When BiOI (P4/nmm) is measured, the volume is 24.16 Å³/atom (diffraction).
Task: estimate the r2SCAN+rVV10 result for tetragonal bismuth oxide iodide [P4/nmm, No. 129].
Answer: volume 24.6 Å³ per atom

Task: estimate the DFT-r2SCAN result for the Sc-Co-In compound Sc<sub>5</sub>Co<sub>2</sub>In<sub>4</sub> [Pbam, No. 55].
Answer: volume 19.7 Å³ per atom

Task: estimate the r2SCAN+rVV10 result for MgSiTe3 [No. 12].
Answer: volume 34.8 Å³ per atom

Q: What does DFT-r2SCAN give for titanium aluminum carbide 312 [P6<sub>3</sub>/mmc, No. 194]?
A: The volume is 12.7 Å³ per atom.

Task: estimate the DFT-PBEsol result for the calcium mercury cadmium fluoride CaHg<sub>2</sub>CdF<sub>6</sub> [P4/nmm, No. 129].
Answer: volume 15.3 Å³ per atom

Task: estimate the r2SCAN+rVV10 result for Cs2SnI3Br3 [Fmm2].
Answer: volume 39.5 Å³ per atom

Q: What does DFT-r2SCAN give for the magnesium beryllium hydride MgBeH<sub>4</sub> [I-4, No. 82]?
A: The volume is 11.1 Å³ per atom.

In experiments on LiYF4 (I41/a), the volume is 11.93 Å³/atom (diffraction).
Q: What does r2SCAN0 give for LiYF4 [P3]?
A: The volume is 10.9 Å³ per atom.

Q: What does DFT-r2SCAN give for Sm<sub>2</sub>Tc<sub>2</sub>O<sub>6</sub>N [I4<sub>1</sub>md, No. 109]?
A: The volume is 12.7 Å³ per atom.

Q: What does r2SCAN+D4 give for C<sub>5</sub>H<sub>3</sub>NCl<sub>4</sub> [P1, No. 1] (no spin)?
A: The volume is 16.2 Å³ per atom.

Task: estimate the r2SCAN+U result for the barium cobalt oxide Ba<sub>3</sub>Co<sub>3</sub>O<sub>8</sub> [P-3m1, No. 164].
Answer: volume 14.9 Å³ per atom

Task: estimate the DFT-r2SCAN result for LaAuSn [P63mc].
Answer: volume 27.6 Å³ per atom